DFT-HSE06 run on Bi5 La3 O8 Te4 in P4mm finished: calculated smallest direct gap = 1.20 eV
DFT-r2SCAN run on Li3 Mn1 Sb2 in I-42d finished: mean atomic volume = 22.5 A^3/atom
DFT-r2SCAN run on Ti3 Tl1 in Pm-3m finished: magnetization M = 1.21 μB per atom
DFT-r2SCAN run on Hg1 K1 Sb1 in P6_3/mmc finished: D_calc = 5.78 g cm⁻³, energy above the lowest-energy combination of other phases = -74 meV atom⁻¹, energy of cohesion = 1.75 eV/atom, density of states at the Fermi level = 0.03 per eV per atom
DFT-r2SCAN run on Co1 H3 Lu1 in Cmcm finished: magnetization M = 0.00 μB per atom
DFT-r2SCAN run on O1 Se1 Zr1 in P4/nmm finished: D_calc = 6.86 g cm⁻³, energy above the lowest-energy combination of other phases = 58 meV atom⁻¹, energy of cohesion = 6.29 eV/atom
DFT-r2SCAN run on Na2Ba2(CO3)3 in Amm2 finished: magnetization M = 0.00 μB per atom
DFT-r2SCAN run on TlAgTe in P4/nmm finished: mean atomic volume = 29.7 A^3/atom; vs measured: TlAgTe (Pnma): volume 27.44 Å³/atom (diffraction)